DFT results

PET-OMat-S (machine-learned potential) run on HfNb2Ru3 [P4/mmm] (remark: doubtful: the cell is unstable against strain in DFT) finished: elastic constant C44 = 69.43 GPa, Poisson's ratio (Hill average) = 0.391, longitudinal speed of sound in a polycrystal = 4.987 km/s, transverse speed of sound in a polycrystal = 2.111 km/s, elastic Debye temperature = 279.9 K
PET-OMAD-S (machine-learned potential) run on MgO [P63/m] finished: elastic constant C44 = 34.82 GPa, Poisson's ratio (Hill average) = 0.344, longitudinal speed of sound in a polycrystal = 7.662 km/s, transverse speed of sound in a polycrystal = 3.740 km/s, elastic Debye temperature = 514.5 K; vs experiment: MgO (Fm-3m): Poisson's ratio 0.18 (295 K, Voigt-Reuss-Hill average of measured elastic constants), transverse speed of sound 6.03 km/s (295 K, Voigt-Reuss-Hill average of measured elastic constants); MgO (periclase, Fm-3m): Debye temperature 946 K (single crystal); MgO (rock salt, Fm-3m): longitudinal speed of sound 9.67 km/s (300 K, Hill average of single-crystal constants, ultrasonic pulse)